Calculated properties

MgCd3S2Se2 (space group R3m, No. 160), (0001) in-plane biaxial strain of +2% by DFT-HSE06 => cell length a 3.977 angstrom, unit-cell parameter c 37.64 angstrom, mass per unit volume 5.639 g cm⁻³, mean nearest-neighbor separation 2.758 angstrom, shortest S–X distance (X in the first shell) 2.685 angstrom, distance from S to its farthest first-shell neighbor 2.781 angstrom
In2Al2P3As (space group R3m), +1% uniaxial strain along [0001] by DFT-r2SCAN => cell length a 4.043 angstrom, unit-cell parameter c 40.30 angstrom, mass per unit volume 3.943 g cm⁻³, mean nearest-neighbor separation 2.451 angstrom, shortest In–X distance (X in the first shell) 2.521 angstrom, distance from In to its farthest first-shell neighbor 2.576 angstrom
CsAgCl2 (space group R-3m) by DFT-HSE06 => cell length a 5.388 angstrom, unit-cell parameter c 23.86 angstrom, mass per unit volume 2.588 g cm⁻³, mean nearest-neighbor separation 2.631 angstrom
Hf2GeN (space group P63/mmc, No. 194), (0001) in-plane biaxial strain of +1.2% by DFT-r2SCAN => cell length a 3.283 angstrom, unit-cell parameter c 13.15 angstrom, mass per unit volume 12.00 g cm⁻³, mean nearest-neighbor separation 2.395 angstrom, shortest Hf–X distance (X in the first shell) 2.262 angstrom, distance from Hf to its farthest first-shell neighbor 2.262 angstrom
Ti4GaC2Se (space group P-6m2, No. 187) by DFT-r2SCAN => cell length a 3.167 angstrom, unit-cell parameter c 12.48 angstrom, mass per unit volume 5.578 g cm⁻³, mean nearest-neighbor separation 2.284 angstrom
Sr2SnO2SeS (space group Cm, No. 8) by DFT-r2SCAN => cell length a 12.17 angstrom, b-axis length 3.891 angstrom, unit-cell parameter c 7.172 angstrom, mass per unit volume 4.991 g cm⁻³, mean nearest-neighbor separation 2.320 angstrom, conventional unit cell angle β 121.1 °
NbCuNi6 (space group Cmmm), at 8 GPa by DFT-r2SCAN => cell length a 5.039 angstrom, b-axis length 6.928 angstrom, unit-cell parameter c 5.045 angstrom, mass per unit volume 9.592 g cm⁻³, mean nearest-neighbor separation 2.460 angstrom, shortest Cu–X distance (X in the first shell) 2.463 angstrom
Ag2InBSe4 (space group I-4, No. 82) by DFT-HSE06 => cell length a 5.931 angstrom, unit-cell parameter c 10.69 angstrom, mass per unit volume 5.803 g cm⁻³, mean nearest-neighbor separation 2.290 angstrom
ZrTiGe2Si2 (space group C2/m) by DFT-PBEsol => cell length a 9.479 angstrom, b-axis length 3.090 angstrom, unit-cell parameter c 7.021 angstrom, mass per unit volume 5.912 g cm⁻³, mean nearest-neighbor separation 2.732 angstrom, conventional unit cell angle β 111.6 °
osmium (space group P63/mmc, No. 194) by DFT-r2SCAN => cell length a 2.740 angstrom, unit-cell parameter c 4.319 angstrom, mass per unit volume 22.49 g cm⁻³, mean nearest-neighbor separation 2.677 angstrom, average nearest-neighbor distance around Os (CN = 12) 2.709 angstrom [experimental value: a = 2.74, c = 4.33 Å (hexagonal), density 22.6 g/cm³ (hcp, 293 K)]
Hg3ZnSeTe3 (space group Pm, No. 6) by DFT-r2SCAN => cell length a 7.768 angstrom, b-axis length 4.501 angstrom, unit-cell parameter c 7.807 angstrom, mass per unit volume 7.287 g cm⁻³, mean nearest-neighbor separation 2.678 angstrom, conventional unit cell angle β 109.5 °
RbK3N4F2 (space group Cm, No. 8), under 5 GPa by DFT-r2SCAN => cell length a 13.96 angstrom, b-axis length 3.548 angstrom, unit-cell parameter c 6.767 angstrom, mass per unit volume 2.957 g cm⁻³, mean nearest-neighbor separation 2.014 angstrom, shortest Rb–X distance (X in the first shell) 2.677 angstrom
lanthanum silver silicide (LaAg3Si2) (space group Cmmm, No. 65) by DFT-r2SCAN (remark: doubtful: the k-mesh, or the interpolation on it, may be too coarse) => cell length a 5.486 angstrom, b-axis length 9.656 angstrom
Pb4SeTe3 (space group P4/mmm), +3% biaxial strain in the (110) plane by DFT-HSE06 => cell length a 4.613 angstrom, unit-cell parameter c 13.27 angstrom, mass per unit volume 7.594 g cm⁻³, mean nearest-neighbor separation 3.202 angstrom, shortest Pb–X distance (X in the first shell) 3.192 angstrom, distance from Pb to its farthest first-shell neighbor 3.442 angstrom
zircon-type scandium vanadate (space group I41/amd, No. 141), under 4 GPa by DFT-HSE06 => cell length a 6.717 angstrom, unit-cell parameter c 6.062 angstrom, mass per unit volume 3.883 g cm⁻³, mean nearest-neighbor separation 1.755 angstrom, shortest Sc–X distance (X in the first shell) 2.109 angstrom, distance from Sc to its farthest first-shell neighbor 2.344 angstrom [experimental value: ScVO4 (I41/amd) at ambient pressure: a = 6.8, c = 6.153 Å (powder X-ray diffraction), density 3600 kg/m³, or 3.6 g/cm³]
yttrium scandium indium nitride (YScIn2N4) (space group I-4m2, No. 119) by DFT-r2SCAN => cell length a 4.733 angstrom, unit-cell parameter c 9.242 angstrom, mass per unit volume 6.731 g cm⁻³, mean nearest-neighbor separation 2.279 angstrom, shortest N–X distance (X in the first shell) 2.237 angstrom, distance from N to its farthest first-shell neighbor 2.384 angstrom
BaNbP2O8 (space group C2/m, No. 12) by DFT-r2SCAN => cell length a 8.418 angstrom, b-axis length 5.320 angstrom, unit-cell parameter c 7.859 angstrom, mass per unit volume 3.979 g cm⁻³, mean nearest-neighbor separation 1.673 angstrom, conventional unit cell angle β 94.72 °
Ni5Al3 intermetallic (space group Cmmm, No. 65) by DFT-r2SCAN => cell length a 6.589 angstrom, b-axis length 7.391 angstrom, unit-cell parameter c 3.725 angstrom, mass per unit volume 6.854 g cm⁻³, mean nearest-neighbor separation 2.430 angstrom, shortest Ni–X distance (X in the first shell) 2.376 angstrom [experimental value: density 6.7 g/cm³]
barium zirconium nitride (BaZrN2) (space group P4/nmm, No. 129) by DFT-r2SCAN => cell length a 4.170 angstrom, unit-cell parameter c 8.402 angstrom, mass per unit volume 5.831 g cm⁻³, mean nearest-neighbor separation 2.236 angstrom [experimental value: a = 4.161, c = 8.392 Å (powder, diffraction)]
lithium peroxide (space group P42/mnm, No. 136), (001) in-plane biaxial strain of -1% by DFT-HSE06 => cell length a 4.724 angstrom, unit-cell parameter c 3.437 angstrom, mass per unit volume 1.986 g cm⁻³, mean nearest-neighbor separation 1.699 angstrom, shortest O–X distance (X in the first shell) 1.490 angstrom, distance from O to its farthest first-shell neighbor 1.490 angstrom [experimental value: unstrained LiO (hexagonal, P63/mmc): density 2.36 g/cm³]
Ta2Se (space group P4/nmm), +2% biaxial strain in the (001) plane by r2SCAN+D3(BJ) => cell length a 3.431 angstrom, unit-cell parameter c 9.775 angstrom, mass per unit volume 12.72 g cm⁻³, mean nearest-neighbor separation 2.726 angstrom, shortest Se–X distance (X in the first shell) 2.695 angstrom, distance from Se to its farthest first-shell neighbor 2.788 angstrom [experimental value: unstrained Ta2Se (P4/nmm): a = 3.375, c = 9.832 Å (diffraction)]
copper scandium oxide (CuSc2O) (space group R3m, No. 160), (0001) in-plane biaxial strain of +3% by DFT-r2SCAN => cell length a 3.262 angstrom, unit-cell parameter c 19.63 angstrom, mass per unit volume 4.667 g cm⁻³, mean nearest-neighbor separation 2.386 angstrom, shortest Sc–X distance (X in the first shell) 2.249 angstrom, distance from Sc to its farthest first-shell neighbor 2.337 angstrom
ordered AlP0.25As0.75 (space group R3m, No. 160), under 4 GPa by DFT-r2SCAN => cell length a 3.917 angstrom, unit-cell parameter c 38.39 angstrom, mass per unit volume 3.552 g cm⁻³, mean nearest-neighbor separation 2.386 angstrom, shortest P–X distance (X in the first shell) 2.339 angstrom, distance from P to its farthest first-shell neighbor 2.375 angstrom
MgCd3SeTe3 (space group P3m1, No. 156) by DFT-HSE06 => cell length a 4.550 angstrom, unit-cell parameter c 14.87 angstrom, mass per unit volume 5.129 g cm⁻³, mean nearest-neighbor separation 2.759 angstrom, shortest Cd–X distance (X in the first shell) 2.665 angstrom, distance from Cd to its farthest first-shell neighbor 2.848 angstrom